Computed values

tetragonal Al4 Ni1 Si2 Th1 (P4/mmm, tetragonal)
functional: r2SCAN
real part of the relative permittivity at 633 nm: 4.2
imaginary permittivity ε″ at 633 nm: 24

PbNpF6 (Fm-3m)
functional: r2SCAN
atomic volume: 24.7 Å^3/atom

orthorhombic Ba2 Bi1 K1 O5 (Immm, orthorhombic)
functional: r2SCAN
electron effective mass: 0.90 m0

tetragonal Ir1 Pt2 V3 (P4/mmm, tetragonal)
functional: r2SCAN
shortest V–Ir bond length: 2.65 Å
shortest V–Pt bond length: 2.71 Å

monoclinic Ag4 Pt7 (Cm, monoclinic)
functional: r2SCAN
N(E_F) including spin-orbit coupling: 0.84 per eV per atom

rhombohedral F6 O2 Pt1 (R-3, rhombohedral)
functional: r2SCAN+rVV10
avg. Bader charge (Pt): 2.41 e
avg. Bader charge (O): 0.22 e
avg. Bader charge (F): -0.48 e

rhombohedral La2 O3 (R-3, rhombohedral)
functional: r2SCAN
average QTAIM atomic volume of La: 20.5 Å³
average QTAIM atomic volume of O: 17.8 Å³

orthorhombic Pd2 Sc2 Si3 (Cmcm, orthorhombic)
functional: r2SCAN
remark: metallic, and in good metals electrons carry most of the heat
Pugh's ratio B/G: 1.86
compressional wave velocity: 6.50 km s⁻¹
transverse acoustic velocity: 3.64 km s⁻¹
average sound velocity: 4.05 km s⁻¹
θ_D: 475 K
κ_L,min: 1.2 W/(m·K)

orthorhombic B4 Cr1 Mn2 (Immm, orthorhombic)
functional: r2SCAN
Cr-3d N(E_F) per eV per Cr atom: 1.08
Mn-3d N(E_F) per eV per Mn atom: 0.57
B-2p N(E_F) per eV per B atom: 0.083

PbY2CoO6 (P21/c)
functional: r2SCAN+U
avg. Bader charge (Pb): 2.06 e
avg. Bader charge (Y): 2.24 e
avg. Bader charge (Co): 1.40 e
avg. Bader charge (O): -1.32 e

orthorhombic Cr1 K2 O4 Rb1 (Fmm2, orthorhombic)
functional: r2SCAN+U
energy offset ΔE to the next same-spin valence band: 2.22 eV

monoclinic B2 Na5 O13 P3 (P2_1, monoclinic)
functional: r2SCAN
enthalpy of formation: -2.48 eV atom⁻¹

orthorhombic Mg1 Y2 Zn2 (Cmmm, orthorhombic)
functional: r2SCAN
avg. Bader charge (Y): 1.41 e
avg. Bader charge (Mg): 0.09 e
avg. Bader charge (Zn): -1.46 e

monoclinic B2 Ca1 O6 Sr2 (C2/m, monoclinic)
functional: r2SCAN
abs(C_Q) for Ca: 2.71 MHz
highest Ca NQR frequency: 0.576 MHz
EFG tensor eigenvalue V_zz for B: 2.69 ×10²¹ V/m²
η_Q(B): 0.09
abs(C_Q) for B: 2.64 MHz
highest B NQR frequency: 1.32 MHz

orthorhombic Cs2 Hf1 S2 Se1 (Cmcm, orthorhombic)
functional: r2SCAN+rVV10
energy above the ground-state hull: 0.0 meV atom⁻¹
atomisation energy per atom: 4.60 eV atom⁻¹
ρ_calc: 4.84 g/cm³
E_form (SOC): -1.754 eV atom⁻¹

AcMgGeBr (R-3m)
functional: r2SCAN+rVV10 shifted to the HSE06 gap
n_o(589 nm): 3.97
refractive index n_c at 589 nm: 4.27

triclinic C12H14O2 (P-1, triclinic)
functional: r2SCAN+rVV10
shortest C–H bond length: 1.08 Å
shortest C–O bond length: 1.23 Å
closest C–C contact distance: 1.35 Å

hexagonal Co5 Y1 (P6/mmm, hexagonal)
functional: r2SCAN
ρ_calc: 7.71 g/cm³
observed: density 7.59 g/cm³ (hexagonal)

hexagonal F4 O1 Tc1 (P6_3/m, hexagonal)
functional: HSE06
calculated bandgap energy: 3.45 eV

monoclinic Fe2 O12 Se4 Sr1 (P2/m, monoclinic)
functional: r2SCAN+U
hole eff. mass (11° from a): 5.4 m0
hole effective mass along the b axis: 10 m0
m* of holes at 11° from the normal to (001): 14 m0

NaZn4Sb3 (P63/mmc)
functional: r2SCAN
atomic volume: 24.8 Å^3/atom
observed: volume 24.94 Å³/atom (295 K, diffraction)

YZrNi4 (F-43m)
functional: r2SCAN
Y-4d N(E_F) per eV per Y atom: 0.63
Zr-4d N(E_F) per eV per Zr atom: 0.82
Ni-3d N(E_F) per eV per Ni atom: 0.50

tetragonal Ga1 Sb1 Ti4 (P4/mcc, tetragonal)
functional: r2SCAN
5s orbital population per Sb atom (occupied states): 1.5
E_F-referenced center of mass of the occupied Sb 5s partial DOS: -10.63 eV
5p orbital population per Sb atom (occupied states): 3.7
E_F-referenced center of mass of the occupied Sb 5p partial DOS: -4.23 eV

rhombohedral Co9 Nb2 Y1 (R-3m, rhombohedral)
functional: r2SCAN
net magnetic moment μ: 1.19 μB per atom

tetragonal Gd1 Mo2 Na1 O8 (I-4, tetragonal)
functional: HSE06
calculated bandgap energy: 4.70 eV

tetragonal Ba1 Mg1 Sn2 Zn1 (I-4m2, tetragonal)
functional: r2SCAN
enthalpy of formation: -0.49 eV atom⁻¹

monoclinic C14H15NOS (Pc, monoclinic)
functional: r2SCAN+rVV10
shortest H–O bond length: 1.00 Å
shortest H–N bond length: 1.02 Å
shortest C–H bond length: 1.08 Å
shortest C–O bond length: 1.35 Å
closest C–C contact distance: 1.39 Å
shortest C–S bond length: 1.77 Å

monoclinic Mg3 N6 Ti1 Zr2 (C2/m, monoclinic)
functional: r2SCAN
energy separation between the two highest valence bands: 0.00 eV

triclinic C2H18N8O8P2 (P-1, triclinic)
functional: r2SCAN+rVV10 shifted to the HSE06 gap
photon energy at which the direct absorption coefficient reaches 1 μm⁻¹: 7.10 eV
calculated energy difference ΔE (absorption onset minus band gap): 0.37 eV
photon energy at which the direct absorption coefficient reaches 10 μm⁻¹: 7.30 eV
absorption coefficient at 589 nm from direct transitions: 0.00 per μm
photovoltaic efficiency limit of a 0.5 μm film from direct optical transitions: 0.0 %

AuCu3-type YbPd3
functional: r2SCAN
wavelength of the dip in reflectivity: 620 nm
reflectivity at the bottom of the spectral dip: 37 %

hexagonal Be1 La3 S7 Ti1 (P6_3, hexagonal)
functional: r2SCAN
in-plane (ab) electron effective mass: 44 m0
m_e* along c: 2.5 m0

Li3Au3Zn2 (Immm)
functional: r2SCAN
R at λ = 450 nm: 68 %
R at λ = 550 nm: 75 %
R at λ = 633 nm: 76 %
R at λ = 650 nm: 76 %